DFT results

| crystal | space group | case | theory | remark | result | experiment |
|---|---|---|---|---|---|---|
| tetragonal Rb₂KScF₆ | - | - | DFT (r2SCAN) | - | average volume per atom 18.2 Å3/atom | volume = 18.27 Å³/atom (240 K, diffraction) |
| cobalt platinum nickel silicide (Co₂Pt₅NiSi₈) | Cm | uniaxial [100] strain of +1% | DFT (PBEsol) | - | longest Ni–neighbour distance in the first coordination sphere 2.820 Å; strain averaged over the two transverse directions -0.327 % | - |
| GaAlNP | Pmc2₁ | - | SevenNet-l3i5 (machine-learned potential) | - | polycrystalline shear modulus in the Voigt-Reuss-Hill approximation 34.45 GPa; VRH-averaged elastic modulus E 89.72 GPa | - |
| Hf₂ZrCN₂ | Imm2 | - | PET-OMat-S (machine-learned potential) | - | average volume per atom 12.1 Å3/atom | - |
| intermetallic Ca₃In | Fm-3m | +1.5% equibiaxial strain in (111) | CHGNet 0.3.0 (machine-learned potential) | without LO-TO splitting | highest phonon wavenumber at q = 0 (without LO–TO splitting) 161 cm-1 | - |
| Ba₂Mn₃As₂O₂ | I-4m2 | -3% [110] uniaxial strain, lateral dimensions fixed | DFT (PBEsol) | - | magnetic moment per atom 0.44 Bohr magnetons per atom | - |
| tungsten molybdenum oxide (WMoO₆) | Pmma | - | MACE-MPA-0 (machine-learned potential) | - | average volume per atom 14.3 Å3/atom | - |
| MgZnSiO₄ | C2/m | uniaxial [010] strain of -1% | DFT (PBE) | - | direction-averaged hole mass m_h (harmonic mean) 3.057 m0; strain energy 0.240 meV/atom; applied uniaxial stress (σ > 0 for tension) -0.706 GPa | - |
| marcasite-type FeP₂ | - | +1.5% equibiaxial strain in (001) | DFT (PBEsol) | - | average volume per atom 12.6 Å3/atom | - |
| cesium silver oxide (CsAgO) | I4/mmm | at a pressure of 6 GPa | DFT (PBEsol) | - | volumetric change -16.32 % | - |
| CsFeNiF5 | Imma | - | PBE+U | - | magnetic moment per atom 0.25 Bohr magnetons per atom | - |
| ZnIn2Te4 | I-4 | +0.8% biaxial strain in the (001) plane | HSE06@PBE | - | calculated min. direct gap 1.434 eV | unstrained ZnIn2Te4 (I-4): smallest direct gap = 1.87 eV (reflectivity) |